Simulation summary

With r2SCAN, we obtain for CeScN2 in R-3m, No. 166 a formation energy of -1.83 eV/atom.
With r²SCAN+U+rVV10, we obtain for Mn3Cl5F in P-1, No. 2 a largest atomic moment of 4.42 μB, a magnetisation of 0.64 T and a lead of parallel spins over the best other order of -11 meV per magnetic atom.
Calculations on ThCo4B in P6/mmm with r2SCAN (remark: the magnetic order is undecided) yield a largest atomic moment of 1.80 μB, a magnetisation of 0.52 T, a size of the spin polarisation at Fermi level of 55 % and a lead of parallel spins over the best other order of 3 meV per magnetic atom.
Calculations on Sc3TcC4 in Immm with r2SCAN yield a volume of 11.6 Å³/atom.
With r²SCAN+D4, we obtain for Hf2NbTe2 in I4/mmm, No. 139 a magnetic moment of 0.00 μB/atom.
Calculations on KPbCl3 in Pnma, No. 62 with r²SCAN+rVV10 yield a density of 4.19 g/cm³, an energy above competing phases of 13 meV/atom and a cohesive energy of 3.39 eV/atom.
With r²SCAN+U, we obtain for CsNiF3 (cesium nickel fluoride) in R-3m, No. 166 a volume of 16.2 Å³/atom. In experiments on CsNiF3 (P63/mmc), the volume is 17.60 Å³/atom (diffraction).
Calculations on Ba5SrO2(CO4)2 in C2, No. 5 (gap: HSE06, wavelength: 589, thickness: 500) with r2SCAN yield a theoretical Kane energy of the transition across the least direct gap of 0.16 eV.
Calculations on Mn2Ni4ZnAl in P4/mmm with r2SCAN yield a magnetic moment of 1.25 μB/atom.
Calculations on KNaV2O6 in C2/c, No. 15 with r²SCAN+U yield a density of 2.91 g/cm³ and an energy above competing phases of -13 meV/atom.
Calculations on CsCr2F6 in Imma with r2SCAN yield a magnetic moment of 0.78 μB/atom.
With HSE06, we obtain for MnFeBO4 in Pnma, No. 62 a formation energy of -2.08 eV/atom.